Calculated properties

- Cl5Cs2Tl [#107], -1.5% uniaxial deformation along [110]: WC hole mass (harmonic mean over directions) 2.546 m_e
- CsSrSb [P63/mmc]: DFT (PBEsol) bulk modulus 25 GPa
- C3I3N3 [#167], at 1.5 GPa: optB88-vdW theoretical smallest direct gap 2.380 eV
- ordered Hf3Al0.5Ga0.5N [#38], +1.6% uniaxial deformation along [001]: DFT (r2SCAN) volume 16.5 Å³/atom
- NbMoTe4 [P-3m1], +2% biaxial strain in the (0001) plane: DFT (r2SCAN) theoretical band gap 0.00 eV
- Ir2Si [#225]: AM05 density of states within about 0.2 eV of the Fermi level 0.841 states/eV per atom, mean Fermi velocity 6.418 10⁵ m/s
- AuF6GaNa2 [#12], (100) plane strained biaxially by +1%: DFT (PBEsol) (remark: doubtful) hole mass (harmonic mean over directions) 4.973 m_e
- F4K2O2Te [#87]: SevenNet-l3i5 (machine-learned potential) (remark: without LO-TO splitting) highest zone-center phonon frequency 791 cm-1
- Cl6CsIrMg [#149]: hybrid DFT (HSE06) theoretical band gap 3.90 eV
- xenon [#194], at 6 GPa: GLLB-SC hole mass (harmonic mean over directions) 0.868 m_e
- TiSe3 [Cmcm], -1.2% biaxial strain in the (010) plane: GFN1-xTB (tight binding) volume 18.4 Å³/atom
- orthorhombic tungsten monoboride, (001) plane strained biaxially by +1.2%: N12 volume 10.6 Å³/atom; vs measured: unstrained WB (I41/amd): volume 10.27 Å³/atom (diffraction)
- Ge2IrMn2Sc3Sn [#38], +3% uniaxial deformation along [010]: DFT (PBEsol) volume 17.2 Å³/atom
- BaNiSn3 [#107]: SevenNet-l3i5 (machine-learned potential) volume 26.2 Å³/atom
- ReSe4Ti [#164]: rev-vdW-DF2 density of states within about 0.4 eV of the Fermi level 0.671 states/eV per atom
- AlMo4TiW2 [#160], R3m chemical order, 75% hetero-pairs: EAM (force field) bulk modulus 207 GPa
- BaCdO2 [#129]: mTASK onset of strong absorption (10 per μm) 4.103 eV, reflectance at 589 nm 10.06 %, refractive index at 589 nm 1.929, extinction coefficient at 589 nm 0.000, refractive index at 193 nm 2.151, extinction coefficient at 193 nm 0.433
- AlGaSSeTe [#1]: vdW-DF3-opt2 mean electron effective mass 0.26 m_e
- TaWIrCo5 [Amm2]: DFT (PBEsol) theoretical band gap 0.00 eV
- Ag2V3 [#139]: DFT (PBEsol) volume 14.5 Å³/atom
- FO4RbTe [#2]: hybrid DFT (HSE06) theoretical band gap 4.41 eV
- As2SSe2 [#12], at 1 GPa: r2SCAN+D3(BJ) longest distance from S to its first shell of neighbours 2.533 Å, change in volume -4.042 %
- MgPSbSn [#24]: r2SCANh theoretical smallest direct gap 1.246 eV
- C4H5ClN2O4 [#14], at 6 GPa: r2SCAN+rVV10 theoretical smallest direct gap 3.570 eV